Q: What does G0W0@r²SCAN (with r²SCAN's spin-orbit coupling added) give for Be3WN4 (P63mc)?
A: The theoretical minimum direct band gap (G0W0+SOC) is 4.75 eV and the theoretical minimum direct gap minus fundamental gap from G0W0 with spin-orbit coupling is 0.17 eV.

Q: What does r²SCAN+rVV10 give for tetragonal PtCuZn2 (No. 139)?
A: The theoretical density is 12.22 g/cc, the energy above the convex hull of competing phases is -12 meV per atom, the cohesive energy per atom is 3.80 eV atom⁻¹ and the DOS at the Fermi level is 0.29 per eV per atom.

Q: What does r2SCAN meta-GGA give for CaAl2ThO6 (Pmma)?
A: The V/N is 10 A^3/atom.

Q: What does r²SCAN+rVV10 give for trigonal B2PoF6 (No. 144)?
A: The shear modulus of elasticity is 3 GPa and the tensile modulus is 7 GPa.

Q: What does GGA-PBEsol give for orthorhombic Ho2ScRu2Si3 (No. 63)?
A: The V/N is 18 A^3/atom.

Q: What does r2SCAN meta-GGA give for Hf3SiO8 (I-42m)?
A: The minimum surface energy among terminations of the (001) plane is 1.36 J/m2.

Task: estimate the r2SCAN meta-GGA result for YNi4Zn (F-43m).
Answer: K_0 151 GPa

Q: What does r2SCAN meta-GGA give for the (105) surface of Ba3Cu2In2O5Se2 (I4/mmm)?
A: The workfunction is 3.2 eV.

Task: estimate the r²SCAN+rVV10 result for tetragonal Ca2PbSnTe4 (No. 123).
Answer: magnetization M 0.0 μ_B/atom

Task: estimate the r2SCAN meta-GGA result for the (001) orthorhombic ErScNi surface (No. 62) (treated as non-magnetic).
Answer: workfunction 2.7 eV

Task: estimate the G0W0@r²SCAN, before the exciton result for tetragonal MgZnO2 (No. 141).
Answer: theoretical E_g (G0W0, no excitonic correction) 4.45 eV

Q: What does r²SCAN+U give for the (010) monoclinic NiMnAl4O9 surface (No. 9)?
A: The surface energy σ is 2.0 J/m2.

Task: estimate the r2SCAN meta-GGA result for monoclinic Tl3Ga5O12 (No. 4).
Answer: K_0 105 GPa

Task: estimate the r2SCAN meta-GGA result for the (10-11) hexagonal HfCo2 surface (No. 194).
Answer: surface energy σ 2.5 J/m2

Task: estimate the r²SCAN+U result for Cu2WO4 (Cmc21).
Answer: V/N 13 A^3/atom
In the lab, Cu2WO4 (P1) shows a volume of 12.58 Å³/atom (diffraction).

Task: estimate the r2SCAN meta-GGA result for orthorhombic SnGe2 (No. 44).
Answer: shear modulus of elasticity 41 GPa and tensile modulus 99 GPa